First-principles data

Q: What does PET-OMAD-S (machine-learned potential) give for Au6ZnGa in P-6m2?
A: The energy of formation is -0.1 eV per atom.

Q: What does r2SCAN+SOC give for Rh4Cu2In2BC in I4/mmm, #139 (strained +4.5% in shear between [110] and [001])?
A: The density of states within about 0.2 eV of the Fermi level is 0.308 states/eV per atom, the energy relative to the unstrained cell is 2.351 meV/atom and the shear stress is 1.341 GPa.

Task: estimate the r2SCAN result for LuS2 in C2/m, #12.
Answer: volume 22 Å³ per atom

Q: What does HSE06 give for Pb2CdSnTe4 in R3m, #160?
A: The calculated smallest direct gap is 0.960 eV.

Task: estimate the PBEsol result for Zr2SiGeO8 in I-4m2.
Answer: onset of strong absorption (10 per μm) 5.033 eV, reflectance at 589 nm 13.41 %, refractive index at 589 nm 2.155, extinction coefficient at 589 nm 0.000, refractive index at 193 nm 2.437 and extinction coefficient at 193 nm 1.066

Q: What does PBEsol give for RbIn2TiCl6 in R3, #146?
A: The lattice constant a is 7.499 Å, the lattice constant c is 18.74 Å, the density is 3.143 g/cm³, the mean distance to the nearest neighbour is 2.613 Å, the shortest distance from In to its first shell of neighbours is 3.049 Å and the longest distance from In to its first shell of neighbours is 3.187 Å.

Task: estimate the r2SCAN result for K3Tl2AuO2Te in P-4m2, #115 (remark: doubtful).
Answer: hole mass (harmonic mean over directions) 0.852 m_e

Task: estimate the PBEsol result for cadmium cyanamide in R-3m, #166 ((0001)-plane biaxial strain: -0.8%) (remark: doubtful).
Answer: hole mass (harmonic mean over directions) 0.812 m_e

Task: estimate the HSE06 result for purple plague (AuAl2) ((111)-plane biaxial strain: +2%).
Answer: calculated band gap 0.0 eV
When unstrained AuAl2 (Fm-3m) is measured, the band gap is 0 eV (a metal, no gap).

Q: What does r2SCAN+D3(BJ) give for CdGePBi in I2_12_12_1, #24 (remark: doubtful: it includes the strain energy of another functional's geometry)?
A: The energy of formation is 0.1 eV per atom.

Q: What does MS1 give for monoclinic yttrium oxide in C2/m, #12 (under an applied pressure of 20 GPa)?
A: The hole mass (harmonic mean over directions) is 2.115 m_e.

Task: estimate the r2SCAN-L result for ordered Hf2Te0.5S0.5 in Pmma, #51.
Answer: density of states within about 0.4 eV of the Fermi level 0.472 states/eV per atom

Task: estimate the PBEsol result for Ta12SnRh3 in Fm-3, #202.
Answer: energy of formation -0.2 eV per atom

Task: estimate the revTPSS result for MgSc2Fe in P4/mmm, #123 (remark: doubtful).
Answer: mean Fermi velocity 3.343 10⁵ m/s

Task: estimate the PET-OMat-S (machine-learned potential) result for Rh8Co in I4/mmm, #139.
Answer: volume 14 Å³ per atom

Q: What does PBEsol give for NiPdSi in P4/nmm, #129?
A: The lowest optical phonon at the zone centre (negative if imaginary) is 129.8 cm⁻¹, the reflectance at 589 nm is 51.85 %, the refractive index at 589 nm is 2.833, the extinction coefficient at 589 nm is 2.974, the refractive index at 193 nm is 1.676 and the extinction coefficient at 193 nm is 1.935.

Q: What does PBEsol give for La3TiO4Cl5 in Pnma (-2% biaxial strain in the (100) plane)?
A: The volume is 18 Å³ per atom.

Task: estimate the HSE12s result for Pd5SnAs2 in Immm.
Answer: density of states within about 0.2 eV of the Fermi level 0.349 states/eV per atom

Task: estimate the PBEsol result for Ba3PbS4 in P4/mmm, #123.
Answer: calculated band gap 1.5 eV

Task: estimate the PBEsol result for SrIrPd in Imma, #74.
Answer: volume 19 Å³ per atom

Q: What does PBEsol give for Fe2NiB in I-4, #82 (ε_[100] = +4.5%, uniaxial)?
A: The calculated band gap is 0.0 eV.

Task: estimate the rVV10 result for Pb2VMo2Se10 in P-3m1, #164 (at the lattice parameters of Sn2VMo2Se10).
Answer: density of states within about 0.4 eV of the Fermi level 0.813 states/eV per atom, spin polarisation near the Fermi level 17.89 % and largest spin moment on one atom 1.358 μB

Q: What does PET-OMAD-S (machine-learned potential) give for silver aluminum sulfide in R3m, #160?
A: The volume is 18 Å³ per atom.
In experiments on AgAlS2 (P3m1), the volume is 18.14 Å³/atom (diffraction).

Q: What does PBEsol+DMFT give for FeGe2 in I4/mcm (+3% shear strain between [110] and [001])?
A: The largest lasting moment of a d shell in the paramagnet is 0.806 μB, the largest instantaneous moment of a d shell is 1.832 μB and the mass enhancement of the quasiparticles is 2.289.